[r²SCAN] IrTaO4 [I41md] (remark: without LO-TO splitting): ω_max(Γ) = 842 cm⁻¹
[GGA-PBEsol] Cs2TeCl4I2 [I4/mmm], at 3 GPa (remark: without LO-TO splitting): ω_max(Γ) = 277 cm⁻¹
[r²SCAN] AlAs2In5P4 [P3m1, No. 156]: electron effective mass m* = 0.07 m0
[revTPSS] C2Fe2La [I4/mmm, No. 139], +4.5% biaxial strain in the (001) plane: average DOS within approximately ±0.2 eV of the Fermi level = 0.533 states/eV per atom
[HISS] Bi2Ga7P3Sb2 [R3m, No. 160]: theoretical Eg = 0.0 eV
[r²SCAN] Ca2Cl6InNa [R3, No. 146]: electron effective mass m* = 0.91 m0
[rVV10] NbO2 [P6_3/mmc, No. 194]: formation energy = -2.4 eV atom⁻¹; vs experiment: NbO2 (I41/a): formation enthalpy -796 kJ/mol (298 K, thermochemical tables)
[GGA-PBEsol] TiSi3C4 [Pmm2]: low-frequency dielectric constant = 15
[GGA-PBEsol] Ge2Pt [Pnnm, No. 58]: electron-phonon coupling constant λ = 0.408, conduction-electron mean free path at room temperature = 7.603 nm
[PET-OMat-S (machine-learned potential)] ordered Zn0.25Hg0.75Te0.25Se0.75 [Cm, No. 8]: modulus of rigidity (Hill average) = 16.26 GPa, polycrystalline Young's modulus (Hill) = 43.16 GPa, νH = 0.328, longitudinal wave speed cL in a polycrystal = 2.994 km/s, shear sound speed (polycrystalline) = 1.517 km/s, Debye temperature ΘD from the average sound velocity = 162.4 K
[DFT-LDA] InIr2Sc [Fm-3m, No. 225]: Debye temperature ΘD from the average sound velocity = 298.8 K
[MACE-MPA-0 (machine-learned potential)] CaH6IrRb [F-43m, No. 216]: longitudinal wave speed cL in a polycrystal = 3.690 km/s, shear sound speed (polycrystalline) = 1.875 km/s, Debye temperature ΘD from the average sound velocity = 265.8 K
[rev-vdW-DF2] BaSr2CaSe4 [P2/m], -3% uniaxial strain along [100]: atomic volume = 31 Å³ per atom
[vdW-DF3-opt2] TiTa3Nb2C6 [P3m1]: atomic volume = 11 Å³ per atom
[HSE] AgAuBa2O4 [C2/m, No. 12], +3.38% shear strain between [100] and [001] (remark: without LO-TO splitting): ω_max(Γ) = 574 cm⁻¹
[PET-OMAD-S (machine-learned potential)] BPt2 [Pnnm, No. 58]: atomic volume = 13 Å³ per atom
[r²SCAN] In2MgO6Zn2 [R3m, No. 160], +2% biaxial strain in the (11-20) plane: low-frequency dielectric constant = 12
[r²SCAN] half-Heusler FeSbTa, +2.4% biaxial strain in the (111) plane: lowest zone-center optical phonon frequency (negative if imaginary) = 169.2 cm⁻¹, average κL at room temperature = 23.84 W/m·K, phonon thermal conductivity perpendicular to the c-axis at room temperature = 23.52 W/m·K, lattice thermal conductivity κL along c at room temperature = 24.48 W/m·K, Tr(κL)/3 at room temperature with zero isotopic mass variance = 24.05 W/m·K; vs experiment: unstrained FeSbTa (F-43m): thermal conductivity 8.8 W/(m K) (polycrystal, 295 K, laser flash)
[r2SCAN+SOC] Rh2TaZn [P4/mmm, No. 123]: formation energy = -0.5 eV atom⁻¹
[HSE] In2B3AsBi4 [R3m]: formation energy = 0.5 eV atom⁻¹
[PET-OMat-S (machine-learned potential)] ordered Na2AuP0.5As0.5 [Amm2, No. 38]: modulus of rigidity (Hill average) = 10.16 GPa, polycrystalline Young's modulus (Hill) = 27.22 GPa, νH = 0.340, longitudinal wave speed cL in a polycrystal = 2.785 km/s, shear sound speed (polycrystalline) = 1.372 km/s, Debye temperature ΘD from the average sound velocity = 161.8 K
[GGA-PBEsol] GaHfNiPt [F-43m, No. 216]: atomic volume = 15 Å³ per atom
[GGA-PBEsol] δ-Al3Ni2: average DOS within approximately ±0.2 eV of the Fermi level = 0.260 states/eV per atom
[TASK] HgBiOS [C2]: directional harmonic mean hole mass ⟨1/mh*⟩⁻¹ = 1.070 m0
[r²SCAN] ordered K0.5Rb0.5HF2 [I422, No. 97], at 8 GPa: atomic volume = 12 Å³ per atom
[MS2] F4LaRb [P4/mmm, No. 123] (remark: doubtful: it includes the strain energy of another functional's geometry): formation energy = -3.6 eV atom⁻¹
[HLE17] Ga2OTi6 [Fm-3m, No. 225] (remark: doubtful: the gap is so narrow that the bands may be crossed or inverted): theoretical direct band gap = 0.121 eV
[GGA-PBEsol] Ba2BeN2 [I4/mmm, No. 139] (remark: without LO-TO splitting): ω_max(Γ) = 1179 cm⁻¹
[r²SCAN] HLiO3Sc2 [Immm, No. 71]: incompressibility = 170 GPa
[PET-OMAD-S (machine-learned potential)] HgS4Te2Zn5 [R3, No. 146], +1.5% shear strain between [11-20] and [0001] (remark: without LO-TO splitting): ω_max(Γ) = 316 cm⁻¹
[r²SCAN] CaEu3Mg2 [P4/mmm, No. 123]: magnetic moment = 3.8 μB/atom
[GGA-PBEsol] CuInLa2Si2 [P-6m2, No. 187] (remark: doubtful): ωp ∥ c = 1.634 eV